{"compound": "rhombohedral Ga5P2As2Sb", "space_group": "R3m", "system": "+1.5% biaxial strain in the (0001) plane", "method": "GGA-PBE", "lattice constant a [Å]": 4.123, "lattice constant c [Å]": 49.55, "density [g/cm³]": 4.659, "mean distance to the nearest neighbour [Å]": 2.457, "shortest distance from As to its first shell of neighbours [Å]": 2.488, "longest distance from As to its first shell of neighbours [Å]": 2.514}
{"compound": "monoclinic ordered Sb2Se0.5Te2.5", "space_group": "Cm", "method": "r2SCAN+D3(BJ)", "lattice constant a [Å]": 15.21, "lattice constant b [Å]": 4.206, "lattice constant c [Å]": 10.17, "density [g/cm³]": 6.178, "mean distance to the nearest neighbour [Å]": 2.806, "β of the conventional cell [°]": 95.98}
{"compound": "HfZr2TaN4", "space_group": "P3m1", "system": "-1.5% biaxial strain in the (0001) plane", "method": "GGA-PBE", "lattice constant a [Å]": 3.073, "lattice constant c [Å]": 22.26, "density [g/cm³]": 10.90, "mean distance to the nearest neighbour [Å]": 2.235, "shortest distance from N to its first shell of neighbours [Å]": 2.210, "longest distance from N to its first shell of neighbours [Å]": 2.317}
{"compound": "tetragonal intermetallic Y2PtZn", "space_group": "P4/mmm", "system": "+1% biaxial strain in the (001) plane", "method": "GGA-PBE", "lattice constant a [Å]": 3.589, "lattice constant c [Å]": 6.953, "density [g/cm³]": 8.125, "mean distance to the nearest neighbour [Å]": 3.056, "shortest distance from Zn to its first shell of neighbours [Å]": 3.118, "longest distance from Zn to its first shell of neighbours [Å]": 3.118}
{"compound": "orthorhombic titanium tantalum niobium carbide TiTa2NbC4", "space_group": "Cmmm", "system": "-1.6% biaxial strain in the (001) plane", "method": "DFT-LDA", "lattice constant a [Å]": 6.108, "lattice constant b [Å]": 8.642, "lattice constant c [Å]": 3.135, "density [g/cm³]": 11.05, "mean distance to the nearest neighbour [Å]": 2.154, "shortest distance from Ti to its first shell of neighbours [Å]": 2.133}
{"compound": "tetragonal Si2CGe", "space_group": "I-42d", "system": "+2% biaxial strain in the (001) plane", "method": "r2SCAN meta-GGA", "lattice constant a [Å]": 5.070, "lattice constant c [Å]": 9.495, "density [g/cm³]": 3.831, "mean distance to the nearest neighbour [Å]": 2.066, "shortest distance from C to its first shell of neighbours [Å]": 1.963, "longest distance from C to its first shell of neighbours [Å]": 1.963}
{"compound": "hexagonal bismuth tantalum selenide BiTaSe4", "space_group": "P-6m2", "system": "+3% biaxial strain in the (0001) plane", "method": "PBE+D3(BJ)", "lattice constant a [Å]": 3.662, "lattice constant c [Å]": 12.85, "density [g/cm³]": 7.855, "mean distance to the nearest neighbour [Å]": 2.768, "shortest distance from Se to its first shell of neighbours [Å]": 2.655, "longest distance from Se to its first shell of neighbours [Å]": 2.882}
{"compound": "orthorhombic cesium potassium iron arsenide CsKFe4As4", "space_group": "Cmmm", "method": "GGA-PBE", "lattice constant a [Å]": 5.310, "lattice constant b [Å]": 15.05, "lattice constant c [Å]": 5.308, "density [g/cm³]": 5.441, "mean distance to the nearest neighbour [Å]": 2.584, "shortest distance from Fe to its first shell of neighbours [Å]": 2.342}
{"compound": "NiFe", "space_group": "R-3m", "system": "-1% uniaxial strain along [0001]", "measured": "unstrained NiFe (tetrataenite, P4/mmm): density 8.275 g/cm³ (calculated from cell)", "method": "GGA-PBEsol", "lattice constant a [Å]": 2.478, "lattice constant c [Å]": 12.09, "density [g/cm³]": 8.880, "mean distance to the nearest neighbour [Å]": 2.471, "shortest distance from Fe to its first shell of neighbours [Å]": 2.471, "longest distance from Fe to its first shell of neighbours [Å]": 2.478}
{"compound": "ScFeCo2", "space_group": "R-3m", "method": "GGA-PBE", "lattice constant a [Å]": 5.520, "lattice constant c [Å]": 18.40}
{"compound": "monoclinic intermetallic AuCu3Sn4", "space_group": "P2/m", "method": "GGA-PBEsol", "lattice constant a [Å]": 5.116, "lattice constant b [Å]": 4.183, "lattice constant c [Å]": 7.228, "density [g/cm³]": 9.260, "mean distance to the nearest neighbour [Å]": 2.610, "β of the conventional cell [°]": 90.35}
{"compound": "orthorhombic intermetallic AgInBi", "space_group": "Imm2", "system": "-2% uniaxial strain along [010]", "method": "r2SCAN meta-GGA", "lattice constant a [Å]": 3.217, "lattice constant b [Å]": 4.279, "lattice constant c [Å]": 10.89, "density [g/cm³]": 9.563, "mean distance to the nearest neighbour [Å]": 3.111, "shortest distance from Bi to its first shell of neighbours [Å]": 3.217}
{"compound": "orthorhombic titanium cobalt palladium germanide Ti3CoPd2Ge3", "space_group": "Amm2", "method": "GGA-PBE", "lattice constant a [Å]": 3.735, "lattice constant b [Å]": 11.46, "lattice constant c [Å]": 6.381, "density [g/cm³]": 7.704, "mean distance to the nearest neighbour [Å]": 2.494, "shortest distance from Ti to its first shell of neighbours [Å]": 2.645}
{"compound": "monoclinic ordered Ge0.75Si0.25O2", "space_group": "C2", "system": "+1% biaxial strain in the (001) plane", "method": "r2SCAN meta-GGA", "lattice constant a [Å]": 7.116, "lattice constant b [Å]": 7.109, "lattice constant c [Å]": 7.005, "density [g/cm³]": 3.505, "mean distance to the nearest neighbour [Å]": 1.694, "shortest distance from Si to its first shell of neighbours [Å]": 1.622}
{"compound": "monoclinic tantalum niobium nitride Ta5NbN6", "space_group": "Cm", "system": "+1% uniaxial strain along [100]", "method": "GGA-PBEsol", "lattice constant a [Å]": 10.36, "lattice constant b [Å]": 5.783, "lattice constant c [Å]": 5.182, "density [g/cm³]": 13.27, "mean distance to the nearest neighbour [Å]": 2.077, "shortest distance from Nb to its first shell of neighbours [Å]": 2.165}
{"compound": "orthorhombic strontium hafnium titanium oxide Sr2HfTiO6", "space_group": "Pmm2", "system": "+1.5% uniaxial strain along [100]", "method": "GGA-PBEsol", "lattice constant a [Å]": 4.071, "lattice constant b [Å]": 7.908, "lattice constant c [Å]": 4.043, "density [g/cm³]": 6.348, "mean distance to the nearest neighbour [Å]": 2.092, "shortest distance from Ti to its first shell of neighbours [Å]": 1.836}
{"compound": "CdNi2O4", "space_group": "Fd-3m", "system": "spins ferromagnetic", "method": "GGA-PBEsol", "lattice constant a [Å]": 8.436, "density [g/cm³]": 6.501, "mean distance to the nearest neighbour [Å]": 1.975}
{"compound": "cubic ordered MnHg0.5Cd0.5", "space_group": "Fm-3m", "system": "-2.4% uniaxial strain along [111]", "method": "GGA-PBE", "lattice constant a [Å]": 6.552, "density [g/cm³]": 9.991, "mean distance to the nearest neighbour [Å]": 2.784, "shortest distance from Mn to its first shell of neighbours [Å]": 2.784, "longest distance from Mn to its first shell of neighbours [Å]": 2.855, "mean transverse strain [%]": 0.404}
{"compound": "orthorhombic ordered Sn0.25Si0.75O2", "space_group": "Cmmm", "system": "-2.4% uniaxial strain along [001]", "method": "DFT-LDA", "lattice constant a [Å]": 6.057, "lattice constant b [Å]": 6.203, "lattice constant c [Å]": 5.505, "density [g/cm³]": 5.314, "mean distance to the nearest neighbour [Å]": 1.787, "shortest distance from Sn to its first shell of neighbours [Å]": 1.960}
{"compound": "2H-tungsten diselenide", "system": "-2.4% biaxial strain in the (0001) plane", "measured": "unstrained WSe2 (P63/mmc): density 9.2 g/cm³; unstrained WSe2 (hexagonal, P63/mmc): a = 3.28, c = 12.98 Å", "method": "PBE+D3(BJ)", "lattice constant a [Å]": 3.199, "lattice constant c [Å]": 12.89, "density [g/cm³]": 9.934, "mean distance to the nearest neighbour [Å]": 2.521, "shortest distance from Se to its first shell of neighbours [Å]": 2.521, "longest distance from Se to its first shell of neighbours [Å]": 2.521}
{"compound": "layered MnLi2O3", "space_group": "C2/m", "system": "+0.75% uniaxial strain along [100]", "measured": "MnLi2O3 (monoclinic layered, C2/m): a = 4.926, b = 8.512, c = 5.022 Å (powder XRD, on the paper's own axes); unstrained MnLi2O3 (monoclinic C/2m, C2/m): density 3.868 g/cm³ (powder, pycnometry)", "method": "GGA-PBEsol", "remark": "not the ground state", "lattice constant a [Å]": 4.930, "lattice constant b [Å]": 8.450, "lattice constant c [Å]": 4.982, "density [g/cm³]": 3.970, "mean distance to the nearest neighbour [Å]": 1.935, "shortest distance from O to its first shell of neighbours [Å]": 1.890}
{"compound": "As2Se3 (arsenic triselenide)", "system": "two-dimensional structure, +1.2% uniaxial strain in its plane, at right angles to a shortest lattice vector", "method": "GGA-PBE", "lattice constant a [Å]": 3.769, "lattice constant b [Å]": 9.824, "mean distance to the nearest neighbour [Å]": 2.520, "height between the outermost atoms [Å]": 5.740, "shortest distance from Se to its first shell of neighbours [Å]": 2.431, "longest distance from Se to its first shell of neighbours [Å]": 2.827}
{"compound": "CoFe", "space_group": "C2/m", "system": "+1.5% uniaxial strain along [010]", "measured": "unstrained CoFe (phase not stated): density 8031 kg/m³, or 8.031 g/cm³", "method": "GGA-PBE", "lattice constant a [Å]": 4.899, "lattice constant b [Å]": 8.121, "lattice constant c [Å]": 4.896, "density [g/cm³]": 8.315, "mean distance to the nearest neighbour [Å]": 2.440, "shortest distance from Co to its first shell of neighbours [Å]": 2.427}
{"compound": "monoclinic ordered Mg0.375Zn0.625O", "space_group": "Pm", "method": "DFT-LDA", "lattice constant a [Å]": 5.565, "lattice constant b [Å]": 3.222, "lattice constant c [Å]": 10.22, "density [g/cm³]": 4.780, "mean distance to the nearest neighbour [Å]": 1.949, "β of the conventional cell [°]": 90.00}